| Crystal | Space group | Case | experimental value | Functional | Remark | Result |
|---|---|---|---|---|---|---|
| Cs2ZrF6 | P-3m1 | - | - | DFT (LDA) | doubtful | directionally averaged hole effective mass (harmonic mean) 2.362 m_e |
| Ga2PSb | Ima2 | - | - | PET-MAD-S 1.6 (machine-learned potential) | - | formation energy -0.30 eV per atom |
| Mg₂O₆SiSn | R3 | - | - | PBEsol+D3(BJ) | - | calculated band-gap energy 3.64 eV |
| PbGe4 | I-4m2 | - | - | DFT-PBEsol | - | atomic volume 26.2 A^3/atom |
| F₁₂MgNa₄Ni₃ | Cmmm | - | - | DFT-r2SCAN | - | net magnetization 0.10 μB per atom |
| LuO₇ScSi₂ | C2 | shear strain of +1.8% between the [010] and [001] directions | - | DFT-PBEsol | - | mean nearest-neighbor separation 1.724 angstrom; shortest center-to-vertex distance in the Si coordination polyhedron 1.632 angstrom; distance from silicon to the furthest atom in its first coordination sphere 1.641 angstrom |
| GeHfN₂ | P4/mmm | - | - | DFT-r2SCAN | - | mean density of states in a window of roughly ±0.4 eV centred on EF 0.266 states/eV per atom |
| CdS₃Sn₄Te₂ | R3m | - | - | DFT-PBE | - | calculated band-gap energy 0.33 eV |
| AlInO₃ | Pm-3m | - | - | WC | - | mean density of states in a window of roughly ±0.2 eV centred on EF 0.236 states/eV per atom |
| cubic SrTiO3 | Pm-3m | +2% uniaxial strain along [001] | unstrained SrTiO3 (cubic perovskite, Pm-3m): highest zone-centre phonon = 546.1 cm⁻¹ (single crystal, 300 K, FTIR reflectivity) | DFT-r2SCAN | without LO-TO splitting | highest-frequency Γ mode without LO–TO splitting 543 cm⁻¹ |
| S₃Se₃Sn₂Zr | - | 2D sheet, constrained to the TiSn₂S₃Se₃ lattice | - | DFT-PBE | doubtful | valence band maximum below the vacuum level 6.00 eV |
| ordered Ba₀.₅Ca₀.₅F₂ | P4/mmm | +1% biaxial strain parallel to (001) | - | DFT-r2SCAN | - | atomic volume 16.7 A^3/atom |